Compound & Space group & Case & Functional & Formation enthalpy [eV atom⁻¹] & measured \\
\hline
TiPrKO$_4$ & P-42$_1$m, #113 & - & DFT-r2SCAN & -3.24 & - \\
GaY$_4$Se$_3$ & Pm-3m, #221 & - & r2SCAN+rVV10 & -1.78 & - \\
AlMnCl$_6$ & C2, #5 & - & r2SCAN+rVV10 & -1.62 & - \\
Al$_5$Mn & P-62m, #189 & - & DFT-r2SCAN & -0.09 & - \\
Na$_3$GeTaSi$_3$O$_{12}$ & Cc, #9 & - & DFT-HSE06 & -2.53 & - \\
GaInTe & P2$_1$/m, #11 & - & rev-vdW-DF2 & -0.18 & - \\
magnesium sulfite (MgSO$_3$) & R-3, #148 & - & DFT-r2SCAN & -2.02 & MgSO3 (phase not stated): formation enthalpy -2.09 eV/atom (298 K) \\
ReTaLa$_3$O$_{10}$ & Cm, #8 & - & DFT-r2SCAN & -3.13 & - \\
sodium trititanate (Na$_2$Ti$_3$O$_7$) & P2$_1$/m, #11 & - & DFT-PBEsol & -2.83 & formation enthalpy -3482 kJ/mol (298 K, Kubaschewski's thermochemical tables) \\
B1 scandium nitride & - & spin polarization neglected & r2SCAN+rVV10 & -2.26 & ScN (Fm-3m): formation enthalpy -75 kcal/mol (298 K) \\
Ga$_3$Co$_8$Mn$_4$As & R-3m, #166 & - & DFT-r2SCAN & -0.24 & - \\
Bi$_2$Se$_3$O$_{10}$ & C2/c, #15 & - & DFT-r2SCAN & -1.01 & - \\
D03 WTa$_3$ & Fm-3m, #225 & - & DFT-PBEsol & -0.04 & - \\
V$_{54}$B & P4/mmm, #123 & spin polarization neglected & DFT-r2SCAN & 0.00 & - \\
RhBi$_7$Sb$_{24}$Se$_{48}$ & Cm, #8 & - & r2SCAN+rVV10 & -0.29 & - \\
Heusler SnMnCo$_2$ & - & - & DFT-r2SCAN & -0.13 & formation enthalpy -62.41 kJ/mol (powder, 298 K, high-temperature direct synthesis calorimetry) \\